DFT results

## LaO₃Y (space group P3̄m1), superlattice with a 2 + 2 repeat
DFT-r2SCAN results
average volume per atom: 15 Å³/atom

## As₄BaMg₄Sr (space group C2/m)
HSE12 results
remark: doubtful: it includes the strain energy of another functional's geometry
BaMg₂As₂–SrMg₂As₂ mixing energy (P3̄m1 endmembers as reference): 5.392 meV per atom

## MnN₂Sn (space group I4̄2d), in the ZnSnN₂ lattice
LAK results
theoretical energy gap: 0.0 eV

## Ge₂SSe₂Te (space group Cm)
r2SCAN+D3(BJ) results
highest Γ-point phonon frequency of the simulation cell: 395.5 1/cm
Ge₂SSe₃–Ge₂STe₃ mixing energy (Cm endmembers as reference): 8.548 meV per atom

## L21 Co₂GaHf
HISS results
net spin moment: 0.8 Bohr magnetons per atom
expt.: saturation moment per atom = 0.15 μB

## SeZn, [001] axis strained uniaxially by +3%
SOGGA results
remark: doubtful
total (electronic + ionic) dielectric constant: 10
expt.: unstrained SeZn (F-43m): static permittivity = 9.2 (300 K)

## Cu₂In₂Sb (space group P3̄m1)
DFT (LDA) results
density of electronic states g(E) within roughly 0.2 eV on either side of the Fermi level: 0.421 states/eV per atom

## Au₄In₃ (space group I4/mmm)
PET-OMat-S (machine-learned potential) results
E_f: -0.2 eV/atom

## Ce2NBi (space group P4/nmm)
MACE-MPA-0 (machine-learned potential) results
average volume per atom: 25 Å³/atom

## GaS (space group Pnnm), [100] axis strained uniaxially by +1%
DFT-PBEsol results
remark: without LO-TO splitting
highest optical phonon frequency at Γ: 389 1/cm
expt.: unstrained GaS (β, P63/mmc): highest zone-centre phonon = 359.9 cm⁻¹ (298 K, A1g mode, Raman)

## AgCu₄Nb (space group F4̄3m)
DFT-r2SCAN results
mass per unit volume: 9.470 g/cm^3
average nearest-neighbor distance ⟨dNN⟩: 2.555 Å
unit-cell parameter a: 6.833 Å
avg. NN distance at the Nb site (16 neighbors): 2.865 Å

## gamma-In₂S₃
DFT-r2SCAN results
mass per unit volume: 4.583 g/cm^3
average nearest-neighbor distance ⟨dNN⟩: 2.580 Å
unit-cell parameter a: 3.815 Å
unit cell dimension c: 9.365 Å
avg. NN distance at the In site (7 neighbors): 2.839 Å
expt.: density = 4.8 g/cm³ (γ, layered, stabilised with Sb), a = 3.8, c = 9.04 Å (P-3m1)

## LuTiN2 (space group R-3m)
HSE03 results
lowest Γ-point phonon frequency excluding acoustic modes (imaginary reported as negative): 165.8 1/cm

## BiFO (space group R3̄m)
DFT-r2SCAN results
average volume per atom: 15 Å³/atom
expt.: BiFO (P4/nmm): volume = 14.66 Å³/atom (diffraction)

## AsBa₂In₂P₃Sr (space group Cm)
DFT-r2SCAN results
theoretical minimum direct band gap: 0.609 eV

## At₃Br₅Hg₄ (space group Cm)
HSE06+D3(BJ) results
theoretical energy gap: 2.3 eV